* rhombohedral RbFeF6 [R-3], lattice fixed to that of KFeF6: r2SCAN theoretical energy band gap 2.21 eV
* tetragonal Ag2F3 [P4/mmm]: SCAN (remark: doubtful: it includes the strain energy of another functional's geometry) ΔEf -1.15 eV/atom
* In2AlAsSb2 [F222], on the lattice of In2AlPSb2: OFR2 mean density of states in a window of roughly ±0.2 eV centred on EF 0.391 states/eV per atom
* tetragonal Co2Al3 [I4/mmm]: PET-OMat-S (machine-learned potential) K0 145 GPa
* trigonal SnReMoS6 [P3m1]: r²SCAN+rVV10 ρ 5.598 g/cm³, average distance from each atom to its closest neighbor 2.458 Å, lattice constant a 3.428 Å, cell parameter along the c axis 17.30 Å, mean Re-site bond distance (CN = 6) 2.412 Å
* cubic Cs2NaAgF6 [Fm-3m]: MS-B86bl ΔEf -1.97 eV/atom
* Ga3Al5Sb7As [R3m]: M06-SX theoretical Eg^dir 0.873 eV
* GaAlAs2 [P63mc]: rev-vdW-DF2 theoretical energy band gap 0.00 eV
* NbSe2 [P63mc], +0.5% uniaxial strain along [11-20]: r²SCAN+D3(BJ) lattice constant a 3.461 Å, cell parameter along the c axis 25.20 Å, ρ 6.354 g/cm³, average distance from each atom to its closest neighbor 2.594 Å, d_min(Nb–first shell) 2.591 Å, largest Nb–ligand distance in the first coordination shell 2.604 Å; vs measured: unstrained NbSe2 (P63/mmc): density = 6.25 g/cm³
* monoclinic Cu3Co4Ag [Cm]: PET-OMat-S (machine-learned potential) lowest optical-branch frequency at the BZ center (negative for an imaginary mode) 76.72 cm⁻¹
* CrMn2I6 [C2/m], +1% biaxial strain in the (001) plane: PBEsol+DMFT maximum dynamically screened moment of a d shell in the paramagnetic state 4.881 Bohr magnetons, max. instantaneous d moment 4.893 Bohr magnetons
* tetragonal Ca2SbH [P4/nmm]: LMBJ me* 0.59 m_0
* triclinic C32H16B2Co2O8 [P-1]: rVV10 lattice constant a 9.234 Å, lattice constant b 12.39 Å, cell parameter along the c axis 12.60 Å, ρ 1.614 g/cm³, average distance from each atom to its closest neighbor 1.199 Å, d_min(C–first shell) 1.086 Å; vs measured: a = 9.226, b = 12.609, c = 12.694 Å (single crystal, 93 K, single-crystal X-ray diffraction, on the paper's own axes)
* hexagonal La2Zn2SiGe [P-6m2]: PET-OMat-S (machine-learned potential) c44 57.95 GPa, Voigt-Reuss-Hill Poisson ratio ν_VRH 0.208, longitudinal wave speed cL in a polycrystal 4.820 km/s, speed of sound (shear waves, polycrystal) 2.925 km/s, Debye temperature from elastic wave velocities 338.5 K
* tetragonal Na2GeI4 [I4/mmm]: WC (remark: doubtful: it includes the strain energy of another functional's geometry) ΔEf -0.90 eV/atom
* tetragonal ZnRhCo2C [P4/mmm]: PBEsol+SOC mean density of states in a window of roughly ±0.2 eV centred on EF 0.728 states/eV per atom, maximum site-projected spin moment 0.505 Bohr magnetons, maximum absolute local orbital moment 0.011 Bohr magnetons
* B2 IrAl [Pm-3m], +1.5% biaxial strain in the (111) plane: SCAN+rVV10 E(ε) − E(0) 11.12 meV per atom, mean in-plane stress (negative in compression) 8.132 GPa
* rhombohedral Fe6Co [R-3m], at a pressure of 3 GPa: r2SCAN net magnetic moment μ 2.50 μ_B/atom
* wurtzite cadmium selenide: EV93 theoretical Eg^dir 1.281 eV; vs measured: band gap = 1.74 eV (hexagonal)
* orthorhombic Ti5Mg3 [Cmmm]: r²SCAN+SOC ΔEf 0.20 eV/atom
* monoclinic MoCo2NiSi5 [Cm]: HSE06 (remark: doubtful: it includes the strain energy of another functional's geometry) ΔEf -0.28 eV/atom
* Co2Pd8Ga [C2/m]: vdW-DF net magnetic moment μ 0.49 μ_B/atom
* cubic Fr2KInCl6 [Fm-3m]: PBEsol lowest optical-branch frequency at the BZ center (negative for an imaginary mode) -25.69 cm⁻¹, average electronic part of the relative permittivity 2.869, photon energy at which the absorption coefficient reaches 10 μm⁻¹ 4.567 eV, reflectance (589 nm) 8.624 %, refractive index n (λ = 589 nm) 1.831, k at 589 nm 0.000
* tetragonal Ba5Sb2OSe [P4/mmm]: HSE06 ΔEf -1.78 eV/atom